## TiMoRu2Si2 (Pmc21)
r²SCAN results
electronic density of states near the Fermi level (within about 0.4 eV): 0.653 states/eV per atom

## monoclinic AlB3N2As2 (Cm)
GFN1-xTB (tight binding) results
mh* (harmonic average over directions): 0.316 mₑ

## hexagonal ordered InTe0.5Se0.5 (P-6m2), +3% biaxial strain in the (0001) plane
rev-vdW-DF2 results
strain-induced change in total energy: 10.82 meV per atom
mean in-plane normal stress in the tension-positive convention: 1.672 GPa

## trigonal Al3InB2N6 (P3m1)
HSE results
calculated minimum vertical band gap: 2.151 eV

## Bi3SbS3Te3, nanosheet
r²SCAN results
remark: doubtful
E_vac − E_VBM: 5.9 eV

## tetragonal Sn2HfSr3O9 (P4/mmm)
HSE results
calculated band-gap energy: 3.6 eV

## Sn4S5Se3 (R3m)
LDA results
remark: doubtful
mh* (harmonic average over directions): 1.363 mₑ

## hexagonal AuC6 (P6/mmm), at 6 GPa
GGA-PBEsol results
cell volume per atom: 11 Å^3/atom

## cubic AlTlO2 (Fd-3m), on the lattice of CsAlO2
RPBE results
calculated minimum vertical band gap: 2.473 eV

## Cr2O3 (R-3c)
rigid-ion Morse (force field) results
cell volume per atom: 10 Å^3/atom
expt.: volume 9.64 Å³/atom (diffraction)

## rhombohedral Zn3Cd2SeTe4 (R3m), at 1.5 GPa
rev-vdW-DF2 results
remark: doubtful: the cell isn't fully relaxed
calculated minimum vertical band gap: 0.416 eV

## Ta3Nb4Ru7 (P4mm), +1.5% biaxial strain in the (001) plane
GGA-PBE results
remark: doubtful
strain-induced change in total energy: 5.222 meV per atom